DFT results

GST-124 (GeSb$_{2}$Te$_{4}$) (space group R3m, No. 160), two-dimensional crystal, 1 ML
functional: LDA
remark: doubtful
ionization energy: 5.38 eV

Mg5ZnO6 (space group C2/m), (100) surface, 19.0 Å film
functional: vdW-DF2
ionization energy: 5.23 eV

ZrS2, sheet
functional: PBEsol
ionization energy: 6.37 eV

LaYO3 (space group P-3m1), (11-20) surface, 3.8 Å film
functional: PBE
ionization energy: 4.11 eV

strontium dichloride (SrCl$_{2}$), (010)-oriented film, ca. 13 Å thick, outermost chlorine exchanged for bromine
functional: PBEsol
ionization energy: 7.19 eV

Si$_{3}$GeSn$_{2}$ (100) surface (space group I$\bar{4}$m2, No. 119), film thickness: 8.3 Å, termination: H
functional: PBEsol
ionization energy: 4.48 eV

cadmium zinc telluride (CdZnTe$_{2}$) (space group P3m1, No. 156), (11$\bar{2}$0)-oriented surface, d$_{slab}$ = 4.5 Å
functional: PBE+D3(BJ)
ionization energy: 5.62 eV

alpha-quartz germanium(IV) oxide (0001) surface (space group P3$_{2}$21, No. 154), d$_{slab}$ = 7.7 Å
functional: optB88-vdW
ionization energy: 8.51 eV

wulfenite (lead molybdenum oxide) (space group I4$_{1}$/a, No. 88), (001)-oriented surface, d$_{slab}$ = 9.0 Å
functional: HSE06@PBE
ionization energy: 7.64 eV

silicon(IV) oxide (SiO$_{2}$), (110)-oriented film, ca. 12 Å thick
functional: HSE06@PBE
ionization energy: 9.51 eV

Li2AgBr3 (space group C2/m), (010) surface, 6.0 Å film
functional: PBE0@PBE
ionization energy: 7.44 eV

HfSeS (space group P3m1, No. 156), two-dimensional crystal, 2L
functional: LDA
ionization energy: 5.87 eV

In5GaSe6 (space group Cm), sheet, 1 layer
functional: HSE06@PBE
remark: doubtful
ionization energy: 6.32 eV

WMo$_{2}$S$_{4}$Se$_{2}$ (space group Cm, No. 8), two-dimensional crystal, 2L
functional: PBE+D3(BJ)
remark: doubtful
ionization energy: 5.14 eV

caesium triiodide (CsI$_{3}$) (space group Pnma, No. 62), (001)-oriented surface, d$_{slab}$ = 10.1 Å
functional: r2SCAN
ionization energy: 6.17 eV

MoWS4 (space group C2/m), sheet, 2 layers
functional: PBE+D3(BJ)
ionization energy: 5.34 eV

beryllium zinc oxide (BeZnO$_{2}$) (space group I$\bar{4}$2d, No. 122), (110)-oriented surface, d$_{slab}$ = 6.0 Å
functional: PBEsol
ionization energy: 6.32 eV

wurtzite gallium monoarsenide (10$\bar{1}$0) surface (space group P6$_{3}$mc, No. 186), d$_{slab}$ = 3.4 Å
functional: PBEsol
ionization energy: 5.22 eV
experimental value: GaAs (F-43m): ionisation energy 5.56 eV

cadmium zinc chloride (CdZnCl$_{4}$) (space group C2/m, No. 12), two-dimensional crystal, 1 ML
functional: optB88-vdW
ionization energy: 8.06 eV

Li$_{3}$Cl$_{2}$I (100) surface (space group I4/mmm, No. 139), d$_{slab}$ = 5.8 Å
functional: HSE06
remark: doubtful: the cell's symmetry or starting geometry may have kept it from a lower structure
ionization energy: 5.35 eV

GaS (space group R-3m), sheet, 1 layer
functional: PBEsol+D3
ionization energy: 6.12 eV
experimental value: GaS (P63/mmc): ionisation energy 6.5 eV

indium gallium sulfide (InGaS$_{2}$) (space group P$\bar{3}$m1, No. 164), two-dimensional crystal, 1 ML
functional: HSE06@PBE
remark: doubtful
ionization energy: 7.08 eV

CuPt-ordered Ga$_{2}$PAs (11$\bar{2}$0) surface, d$_{slab}$ = 5.8 Å
functional: LDA
ionization energy: 5.35 eV

calcium magnesium hydride (CaMgH$_{4}$) (space group P2$_{1}$/m, No. 11), (001)-oriented surface, d$_{slab}$ = 12.0 Å
functional: HSE06@PBE
ionization energy: 5.48 eV

indium gallium selenide (InGaSe$_{2}$) (space group R3m, No. 160), two-dimensional crystal, 2L
functional: r2SCAN
remark: doubtful
ionization energy: 6.05 eV

cubic diamond (carbon), (111)-oriented surface, film thickness: 8.2 Å, termination: H
functional: rev-vdW-DF2
ionization energy: 3.98 eV

beta-trigermanium tetranitride (0001) surface, d$_{slab}$ = 4.7 Å
functional: PBE
ionization energy: 6.11 eV

GeSiO4 (space group Cmmm), (100) surface, 12.3 Å film
functional: WC
ionization energy: 8.03 eV

Mg$_{2}$ClBr$_{3}$ (space group P2/m, No. 10), two-dimensional crystal, 2L
functional: HSE06@PBE
ionization energy: 8.12 eV

β-Sn3N4 (space group P63/m), (0001) surface, 8.6 Å film
functional: PBE+D3(BJ)
ionization energy: 5.82 eV
experimental value: Sn3N4 (Fd-3m): ionisation energy 5.9 eV (film)

Zn$_{2}$SSe (11$\bar{2}$0) surface (space group R3m, No. 160), d$_{slab}$ = 5.8 Å
functional: TPSS
ionization energy: 5.82 eV

Cd4HgTe5 (space group Imm2), (100) surface, 4.6 Å film
functional: PBEsol
ionization energy: 5.29 eV